DFT results

BaIn₂Se₄ (Cccm) / DFT-r2SCAN / mean atomic volume 32.1 Å³/atom
TiNi4Zn (Amm2) / DFT-PBE / mean atomic volume 12.0 Å³/atom
Ag₂SnAs₂O₆ (P3̄m1) / DFT-r2SCAN / mean atomic volume 13.9 Å³/atom
CaCuOF (P4/nmm) / DFT-r2SCAN / mean atomic volume 11.9 Å³/atom
Ba₂BeBiN (P2₁/m) / r²SCAN+rVV10 / mean atomic volume 34.1 Å³/atom
PNH₄ (P4₁) / r²SCAN+D4 / mean atomic volume 11.7 Å³/atom
NbO₂I (Pnma) / DFT-r2SCAN / mean atomic volume 21.9 Å³/atom
LiHoO₂ (P2₁/c) / r²SCAN+rVV10 / mean atomic volume 12.6 Å³/atom
BaFeGaSe₄ (P1) / r²SCAN+rVV10 / mean atomic volume 28.1 Å³/atom
LiTl₂AlF₆ (Fm3̄m) / r²SCAN+rVV10 / mean atomic volume 13.2 Å³/atom
Tl₂Hg₃S₄ (P3m1) / DFT-PBEsol / mean atomic volume 26.4 Å³/atom; vs lab value: Tl2Hg3S4 (C2/c): volume = 25.07 Å³/atom (293 K, diffraction)
FrLiCl₂ (I4̄m2) / r²SCAN+rVV10 / mean atomic volume 28.1 Å³/atom
PbBr2 (Fm-3m) / r²SCAN+rVV10 / mean atomic volume 32.6 Å³/atom; vs lab value: PbBr2 (Pnma): volume = 30.32 Å³/atom (diffraction)
Na₂ZnSiS₄ (I4̄) / DFT-HSE06 / mean atomic volume 22.5 Å³/atom
Ca2(BH4)3H (Pm) / DFT-PBE / mean atomic volume 9.7 Å³/atom
Lu₂BiOF₇ (P1) / DFT-HSE06 / mean atomic volume 13.4 Å³/atom
Bi3O4Cl (P4/mmm) / DFT-PBE / mean atomic volume 18.1 Å³/atom; vs lab value: Bi3O4Cl (C2/c): volume = 18.66 Å³/atom (293 K, diffraction)
Co₂FeS₄ (Fd3̄m) / DFT-PBE / mean atomic volume 14.8 Å³/atom
LiSbSe₂ (C2/c) / r²SCAN+rVV10 / mean atomic volume 23.5 Å³/atom
NaBa₂InBi₄ (Cm) / DFT-r2SCAN / mean atomic volume 35.6 Å³/atom
MnCuSeAt (P3m1) / r²SCAN+rVV10 / mean atomic volume 26.3 Å³/atom
Li₂CaGe (Fm3̄m) / DFT-r2SCAN / mean atomic volume 17.9 Å³/atom
Rb2AgCeF6 (P21/c) / r²SCAN+U / mean atomic volume 19.6 Å³/atom
MnTi₆WO₁₆ (Pmmm) / r²SCAN+U / mean atomic volume 10.7 Å³/atom
KAgCrO4 (Imma) / r²SCAN+U / mean atomic volume 15.7 Å³/atom
Sb (Im-3m) / DFT-PBE / mean atomic volume 27.3 Å³/atom; vs lab value: Sb (R-3m): volume = 30.21 Å³/atom (299 K, diffraction)
Ca₂Mn₂SbAs₃ (Imm2) / r²SCAN+rVV10 / mean atomic volume 22.0 Å³/atom
LuBiTe₂S (Pnma) / r²SCAN+D4 / mean atomic volume 29.2 Å³/atom
Rb₂PbO₃ (Cmc2₁) / r²SCAN+rVV10 / mean atomic volume 20.0 Å³/atom; vs lab value: volume = 20.34 Å³/atom (diffraction)
BaMgPb (P4/nmm) / DFT-r2SCAN / mean atomic volume 34.2 Å³/atom
ZnNi2F6 (P42/mnm) / DFT-r2SCAN / mean atomic volume 11.2 Å³/atom
TiMnIr₄Al₂ (P4/mmm) / r²SCAN+rVV10 / mean atomic volume 13.9 Å³/atom